First-principles data

HSEsol predicts that AlCu$_2$Ba in #166 (+2.25% uniaxial strain along [0001]) has an electronic DOS in a window of about ±0.2 eV centered on the Fermi energy of 0.431 states/eV per atom, an average electron speed at the Fermi level of 6.782 10⁵ m/s, an E(ε) − E(0) of 3.047 meV per atom and a longitudinal stress in uniaxial tension (+) or compression (−) of 1.965 GPa. HSE06 gives MnTaBa$_2$O$_6$ in #225 (remark: not the ground state) a theoretical band gap E$_g$ of 0.00 eV. r²SCAN predicts that Ga5NSb4 in Cm has a ⟨d⟩ from the N site to its 4 NNs of 2.114 Å. PBEsol gives RbCsI$_2$ in #123 a theoretical direct band gap of 3.775 eV. HSE06+BSE gives LiMgH3 in R3c a n$_{BSE}$(589 nm) of 2.217. r²SCAN+D3(BJ) predicts that Au6TaNbS8 in P-4m2 has a directional harmonic mean hole mass ⟨1/m$_h$*⟩⁻¹ of 0.507 m_0 and a highest Γ-point phonon frequency of the simulation cell of 379.7 cm-1. vdW-DF3-opt2 predicts that SnPt$_2$HfCa in #119 has a mean atomic volume of 21.7 Å^3/atom. r²SCAN gives IrIn6 in P4/mmm (+3% biaxial strain in the (110) plane, other dimensions held) an electronic DOS in a window of about ±0.2 eV centered on the Fermi energy of 0.478 states/eV per atom and an average in-plane normal stress (+ tensile, − compressive) of 3.065 GPa. PBEsol gives NaGeAs in P63mc (remark: without LO-TO splitting) a highest Γ-point phonon frequency of 270 cm-1. PBEsol gives TaTl$_2$RbO$_4$ in #8 a theoretical band gap E$_g$ of 2.96 eV. r²SCAN gives OsP$_4$ (osmium tetraphosphide) in #20 a lowest zone-centre optic mode frequency (negative when imaginary) of 130.5 cm-1. PBEsol gives In$_3$ZnBa in #119 a theoretical band gap E$_g$ of 0.00 eV. PET-OMAD-S (machine-learned potential) gives Sn2CSi5 in Cmm2 an elastic Debye temperature θ$_D$ of 407.4 K. HSE06 predicts that MoCdF$_6$ in #148 (on the lattice of ZnMoF6) has a theoretical band gap E$_g$ of 2.26 eV. PET-OMat-S (machine-learned potential) gives CoRuHf$_4$ in #97 a mean atomic volume of 18.9 Å^3/atom. r²SCAN+D3(BJ) gives skippenite (Bi2Se2Te) in R-3m (at 6 GPa) a mean atomic volume of 27.4 Å^3/atom. As measured, Bi2Se2Te (R-3m) at ambient pressure has a volume of 29.43 Å³/atom (diffraction).